Computed values

Calculations on GeCSi2O8 (P3) (at 15 GPa) with PBE yield a lattice constant a of 4.498 Å, a lattice constant c of 8.218 Å, a density of 3.100 g/cm³, a mean distance to the nearest neighbour of 1.504 Å, a shortest distance from Si to its first shell of neighbours of 1.573 Å and a longest distance from Si to its first shell of neighbours of 1.604 Å.
Calculations on PbSi6C5Ge2 (R3m) with rev-vdW-DF2 yield a volume of 14.6 Å³ per atom.
With PBEsol, we obtain for Co3Pd3In2Bi2 (Pmm2) (+2% biaxial strain in the (010) plane) a longest distance from Co to its first shell of neighbours of 2.944 Å and a strain normal to the (010) plane of -1.024 %.
With revTPSS, we obtain for Sn5Si3 (P1) (-2.4% biaxial strain in the (001) plane) a density of states within about 0.2 eV of the Fermi level of 0.265 states/eV per atom, an energy relative to the unstrained cell of 8.902 meV/atom and a mean in-plane stress, positive in tension of -2.306 GPa.
With PBE, we obtain for Zn2YNbO6 (Cc) a volume of 13.5 Å³ per atom.
Calculations on HfSi2O6 (C222) (+4.5% shear strain between [001] and [100]) with PET-OMat-S (machine-learned potential) yield an energy relative to the unstrained cell of 1.534 meV/atom and a shear stress of 0.918 GPa.
With SCAN, we obtain for PdMn (Pm-3m) (on the lattice of HgMn) a density of states within about 0.4 eV of the Fermi level of 0.481 states/eV per atom and a largest spin moment on one atom of 4.205 μB. In experiments on unstrained PdMn (P4/mmm), the ordered moment is 4.4 μB (for Mn, neutron diffraction).
Calculations on SbSBr (Pnma) (-2% biaxial strain in the (010) plane) with PET-OMAD-S+D3(BJ) (machine-learned potential) yield a volume of 23.4 Å³ per atom. Experimentally, unstrained SbSBr (Pnma) has a volume of 26.18 Å³/atom (diffraction).
Calculations on MoSn2Te6 (C2/m) with rev-vdW-DF2 yield a mean distance from the Te site to its 3 nearest neighbours of 2.938 Å.
With WC, we obtain for Y2RhZn (P4/mmm) (-1.5% biaxial strain in the (001) plane) a density of states within about 0.2 eV of the Fermi level of 0.682 states/eV per atom, an energy relative to the unstrained cell of 3.724 meV/atom and a mean in-plane stress, positive in tension of -1.845 GPa.
Calculations on CaCd2As2 (P-3m1) (-1.5% biaxial strain in the (0001) plane) with PBE yield a lattice constant a of 4.385 Å, a lattice constant c of 7.303 Å, a density of 5.663 g/cm³, a mean distance to the nearest neighbour of 2.781 Å, a shortest distance from Ca to its first shell of neighbours of 3.058 Å and a longest distance from Ca to its first shell of neighbours of 3.058 Å. Experimentally, unstrained CaCd2As2 (CaAl2Si2 type, P-3m1) has a density of 5.74 g/cm³ (X-ray density, X-ray diffraction). Experimentally, unstrained CaCd2As2 (P-3m1) has a = 4.391, c = 7.184 Å (diffraction).
Calculations on ZrNbNi2Si4 (Pmmm) with PET-OMat-S (machine-learned potential) (remark: without LO-TO splitting) yield a highest zone-center phonon of 320 cm⁻¹.
With GFN1-xTB (tight binding), we obtain for Si11C (Pm) a density of states within about 0.4 eV of the Fermi level of 0.101 states/eV per atom.
With GW (G₀W₀@PBE), we obtain for wurtzite LiF (P63mc) (+2% biaxial strain in the (0001) plane) a calculated smallest direct gap of 11.81 eV. In experiments on unstrained LiF (Fm-3m), the optical gap is 12.6 eV (lowest exciton).
Calculations on In2AlP2Sb (I-4m2) with PET-MAD-S 1.6 (machine-learned potential) yield a lowest optical phonon at the zone centre (negative if imaginary) of 47.40 cm⁻¹.
Calculations on Ba2RuNbO6 (Fm-3m) with r2SCAN yield a magnetic moment of 0.10 μB per atom.
Calculations on elpasolite Cs2LiYCl6 (Fm-3m) (at 3 GPa) with HSE06+D3(BJ) yield a calculated smallest direct gap of 6.294 eV. In the lab, Cs2LiYCl6 (Fm-3m) at ambient pressure shows a band gap of 7.5 eV (estimate from optical spectroscopy).
With MEAM (force field), we obtain for L11 CoPt (-3% uniaxial strain along [0001]) an energy relative to the unstrained cell of 9.122 meV/atom and a uniaxial stress, positive in tension of -7.041 GPa.
With PW91, we obtain for β-Sn (+2% biaxial strain in the (001) plane) a volume of 29.7 Å³ per atom. Experiment gives unstrained Sn (I41/amd) a volume of 27.05 Å³/atom (diffraction).
Calculations on Ni5In4Sn (Cm) with PBEsol yield a formation energy of -0.06 eV per atom.
Calculations on Ni3AgCu2Ge2 (Pmm2) with revPBE yield a volume of 13.3 Å³ per atom.
Calculations on TiTaRu2 (P4/mmm) with PBEsol yield a lattice constant a of 3.064 Å, a lattice constant c of 6.300 Å, a density of 12.10 g/cm³ and a mean distance to the nearest neighbour of 2.660 Å.
With r2SCAN, we obtain for CdZnSSe (P3m1) a lowest optical phonon at the zone centre (negative if imaginary) of 45.66 cm⁻¹.
With BLYP, we obtain for BaBi2Pb (P4/mmm) a density of states within about 0.2 eV of the Fermi level of 0.718 states/eV per atom, a shear modulus (Hill average) of 8.29 GPa, a Young's modulus (Hill average) of 22.74 GPa, an elastic constant C11 of 36.25 GPa, an elastic constant C12 of 23.04 GPa and an elastic constant C13 of 26.02 GPa.